First-principles data

r2SCAN meta-GGA run on A15 Nb3Si in Pm-3n, no. 223, under uniaxial strain of +2.4% in the [001] direction (remark: doubtful) finished: strain energy = 3.695 meV atom⁻¹
DFT (PBEsol) run on SnSe (tin(II) selenide), free-standing 2D crystal, biaxial in-plane strain ε = +3% finished: avg. NN distance rNN = 2.679 Å, vertical distance between the top and bottom atoms = 2.684 Å, shortest Se–neighbor distance in the first coordination shell = 2.679 Å, longest center-to-vertex distance in the Se coordination polyhedron = 3.271 Å
MACE-MPA-0 (machine-learned potential) run on monoclinic CaGe2O5, external pressure of 16 GPa finished: volume per atom = 10.7 Å3/atom [measured: CaGe2O5 (P1) at ambient pressure: volume = 11.28 Å³/atom (diffraction)]
optB86b-vdW run on PtPdLiGa in P4mm, no. 99 finished: formation energy = -0.61 eV atom⁻¹
DFT-LDA run on CuInBr4 in C2/m, no. 12, (100)-plane biaxial strain: +1.2% finished: computed energy band gap = 0.31 eV
HSE12s run on RbCr5S8 in C2/m, no. 12, (001)-plane biaxial strain: +1.5% finished: largest atomic spin magnetic moment = 3.150 Bohr magnetons
HSE06 hybrid DFT run on SrCaP4 in C2, no. 5, external pressure of 2 GPa (remark: doubtful: the k-mesh, or the interpolation on it, may be too coarse) finished: DOS within ~0.2 eV of EF = 0.164 states/eV per atom
PET-OMat-S (machine-learned potential) run on RhNiAl in P3m1 finished: elastic constant C44 = 71.53 GPa, νH = 0.296, longitudinal sound velocity vl (polycrystalline) = 5.873 km s⁻¹, transverse sound velocity vt of the polycrystalline aggregate = 3.159 km s⁻¹, elastic-constant Debye temperature TD = 442.5 K
rSCAN run on Al2BN2As in P3m1, no. 156 finished: DOS within ~0.4 eV of EF = 0.095 states/eV per atom
PET-OMat-S (machine-learned potential) run on inverse perovskite La3InN, under biaxial strain of +4.5% in the (001) plane, other dimensions fixed (remark: without LO-TO splitting) finished: highest optical phonon frequency at Γ = 280 1/cm
MACE-MPA-0 (machine-learned potential) run on TaNb2Co8Al in R3m, no. 160 finished: formation energy = -0.21 eV atom⁻¹
AM05 run on Ti3Sn in Pm-3m, no. 221, sheared by +3.38% between the [110] and [001] axes finished: DOS within ~0.2 eV of EF = 1.504 states/eV per atom, strain energy = 5.845 meV atom⁻¹, shearing stress = 3.179 GPa
r2SCAN+D3(BJ) run on C4N5S3 in P-1, no. 2, external pressure of 1 GPa finished: DOS within ~0.4 eV of EF = 0.171 states/eV per atom
DFT (PBEsol) run on BaCaPb in Pnma, no. 62, (100)-plane biaxial strain: -1.5% finished: volume per atom = 36.8 Å3/atom
r2SCAN meta-GGA run on Cd2HgZn2Te5 in R3m, no. 160, ordered R3m structure with 40% unlike-atom pairs finished: energy difference ΔE with respect to the R3m arrangement having 20% dissimilar-atom pairs = -0.791 meV atom⁻¹
r2SCAN meta-GGA run on TaNbW2 in Fm-3m finished: K0 = 251 GPa